crystal & space group & case & measured & functional & remark & refractive index & birefringence \\
\hline
monoclinic BaGa$_2$Ge$_2$O$_8$ & P2$_1$/c, no. 14 & - & - & revPBE+D3 & of the electrons alone, at long wavelengths & 1.76 & 0.0320 \\
B4C & Cm & - & B4C (trigonal, R-3m): refractive index 3.231 (at 589 nm) & PBEsol & of the electrons alone, at long wavelengths & 2.67 & 0.0368 \\
CdI2-type cobalt bromide & - & using r2SCAN+D4 cell and atomic positions & - & HSE06 & on the structure from r²SCAN+D4, of the electrons alone, at long wavelengths & 2.00 & 0.223 \\
B1 potassium fluoride & - & - & refractive index 1.355 (extrapolated to infinite wavelength) & LDA & of the electrons alone, at long wavelengths & 1.45 & 0.000 \\
CaFeSi2O6 & C2/c & - & refractive index 1.73 (hedenbergite (clinopyroxene), at 589 nm, anisotropic crystal), size of the birefringence 0.027 (hedenbergite, at 589 nm) & HSE06 & of the electrons alone, at long wavelengths & 1.73 & 0.0287 \\
monoclinic Bi$_4$O$_3$(BO$_3$)$_2$ & P2$_1$/c, no. 14 & - & - & RPBE & it relaxed far from the starting structure; of the electrons alone, at long wavelengths & 2.20 & 0.0583 \\
TlCl & Pm-3m & - & refractive index 2.247 (at 589 nm) & r²SCAN & of the electrons alone, at long wavelengths & 2.22 & 0.000 \\
eulytine (bismuth orthosilicate) & - & - & refractive index 2.05 (at 589 nm) & PBE & of the electrons alone, at long wavelengths & 2.05 & 0.000 \\
beryllonite (sodium beryllium phosphate) & P2$_1$/c, no. 14 & - & refractive index 1.55 (beryllonite, at 589 nm, mean over polarisations), size of the birefringence 0.009 (beryllonite, single crystal, at 589 nm) & HSE06 & of the electrons alone, at long wavelengths & 1.54 & 0.00937 \\
rutile MnF2 & P42/mnm & on the r2SCAN+U structure & refractive index 1.476 (rutile, single crystal), size of the birefringence 0.029 (at 632 nm) & r²SCAN+U with independent particles and G0W0's gap, at long wavelengths & - & 1.47 & 0.0197 \\
tetragonal lead(II) oxide (PbO) & P4/nmm, no. 129 & - & refractive index 2.61 (litharge), size of the birefringence 0.13 (litharge, at 671 nm, ordinary minus extraordinary index, Li light) & r²SCAN+rVV10 & of the electrons alone, at long wavelengths & 2.47 & 0.109 \\
2H-tin disulfide & - & structure from r2SCAN with the rVV10 vdW correction & refractive index 2.16 (at 589 nm, least principal value), size of the birefringence 0.69 (CdI2 type, single crystal, at 690 nm) & r²SCAN+rVV10 with independent particles and G0W0's gap, at 589 nm & - & 2.76 & 0.111 \\